Computed values

Calculations on Si_Ge (q = 0) (site 2 of 2) in orthorhombic GeO₄Si (Pmmm) (36-atom supercell) with GGA-PBEsol yield an avg. 1NN radial relaxation around the defect (+ outward, − inward) of -0.067 angstrom and a maximum host-atom displacement of 0.081 angstrom.
With LDA, we obtain for a 2D form of GaIn₅Se₄Te₂ (remark: doubtful) an ionisation energy of 5.8 eV.
Calculations on Br_S (next to 3 Re) in rhombohedral MoRe₃S₄Te₄ (R3m) (substituted fraction x = 1/8) with SCAN (remark: doubtful: it includes the strain energy of another functional's geometry) yield a ΔE_sub of 1.8 eV.
With GGA-PBEsol, we obtain for tetragonal BaO₄SrTi (I4mm) an elastic stiffness coefficient c33 of 198.7 GPa, an elastic stiffness coefficient c44 of 47.37 GPa, a Poisson's ratio (Voigt–Reuss–Hill average) of 0.280, an isotropic aggregate VP of 6.107 km/s, a polycrystalline transverse sound velocity of 3.374 km/s and a Debye temperature (elastic) of 461.4 K.
With PET-OMat-S (machine-learned potential), we obtain for V_Sn (q = 0) in rutile O₂Sn (24-atom supercell, Sn-rich conditions) an energy of formation of 11.7 eV.
With GGA-PBEsol, we obtain for Cu_Ni (site 2 of 3) in tetragonal CoFe₇Ni₆ (P4/mmm) (x_Cu = 16.7%) a DOS near EF (about ±0.4 eV) of 0.960 states/eV per atom, a spin polarization near EF of -25.46 %, a net spin magnetic moment per cell of 21.95 Bohr magnetons and a maximum local spin moment of 2.518 Bohr magnetons.
With HSE06, we obtain for tetragonal AsIn₃P₂ (I-4m2) a calculated largest energy gap near the Fermi level of 0.941 eV and a calculated energy separation between the highest filled and lowest empty states of 0.941 eV.
Calculations on N_O (site 3 of 5) in orthorhombic Ba₂O₉SrTi₃ (Amm2) (x_N = 11.1%) with GGA-PBE yield a net spin magnetic moment per cell of 1 Bohr magnetons and a maximum local spin moment of 0.854 Bohr magnetons.
With r²SCAN, we obtain for thortveitite-type As₂Mg₂O₇ (C2/m) an atomic volume of 12 A^3/atom. Experiment gives As2Mg2O7 (C2/m) a volume of 11.77 Å³/atom (diffraction).
Calculations on the monoclinic C₃HfNb₂ (100) surface (C2/m) (t_film = 9.6 Å) with GGA-PBE yield a WF of 3.7 eV.
Calculations on monoclinic GeN₂OSi (Cc) with SevenNet-l3i5 (machine-learned potential) yield an atomic volume of 13 A^3/atom.
With BLYP, we obtain for the beta-N₄Sn₃ (0001) surface (t_film = 3.4 Å) an electron affinity (EA) of 4.7 eV.
With r2SCAN+D3(BJ), we obtain for As_Se (3-fold site) in monoclinic BiSbSeTe₂ (Cm) (substituted fraction x = 1/6) an a-axis length of 7.337 angstrom, a b of 4.233 angstrom, a cell parameter along the c axis of 20.39 angstrom, an average distance from the dopant site to its 3 nearest neighbors of 2.777 angstrom and an atomic volume change ΔΩ/Ω0 of -1.027 %.
With GGA-PBE, we obtain for the (010) surface of CoNiCu (Imm2) (3.6 Å film) a surface energy of 2.0 J m⁻².
With PBE+D3(BJ), we obtain for Fe_Mo in 2H-MoS₂ (substituted fraction x = 1/8) a ΔE_sub of 2.8 eV.
Calculations on trigonal AgCl₂Cu (P3m1) with GGA-PBEsol (remark: doubtful: the gap is so narrow that the bands may be crossed or inverted) yield a calculated minimum direct energy gap of 0.132 eV.
With HSE06@PBE, we obtain for the trigonal SSe₂TeZn₄ (11-20) surface (P3m1) (t_film = 8.0 Å) a calculated band gap of 2.9 eV.
Calculations on the hexagonal CFKO₃Sr (11-20) surface (P-6m2) (t_film = 7.8 Å) with GGA-PBEsol yield a surface energy of 0.5 J m⁻².
With LDA, we obtain for the 2H-AsGa (10-10) surface (t_film = 10.6 Å) (remark: doubtful: it includes the strain energy of another functional's geometry) a surface energy of 0.7 J m⁻². Measurements on AsGa (zinc-blende, F-43m) find a surface energy of 0.86 J/m² ((110) face).
With GGA-PBE, we obtain for the monoclinic O₂Zr (010) surface (P2₁/c) (t_film = 10.5 Å) an average nearest-neighbour interatomic distance of 2.045 angstrom, a z_max − z_min of the slab's atomic positions of 9.470 angstrom and a minimum atomic pair distance r_min of 1.929 angstrom.
With LDA, we obtain for the monoclinic Te₄TiZn (100) surface (P2/m) (t_film = 17.7 Å) a calculated band gap of 0.0 eV.
Calculations on monoclinic BiNaO₆TiZr (Cm) with GGA-PBEsol (remark: doubtful) yield a directionally averaged hole effective mass (harmonic mean) of 1.700 m_e.
With PBE+D3(BJ), we obtain for a sheet of Zn2NCl (P3m1) (1 layer) a calculated minimum direct energy gap of 0.478 eV. Experiment gives bulk Zn2NCl (Pna21) a band gap of 3.21 eV.
Calculations on the (110) facet of orthorhombic tridymite (O₂Si) (C222₁) (t_film = 13.0 Å) with r²SCAN (remark: doubtful: it includes the strain energy of another functional's geometry) yield a surface energy of 1.9 J m⁻². In experiments on O2Si (phase not stated), the mean surface energy is 0.287 J/m² (surface free energy in vacuo).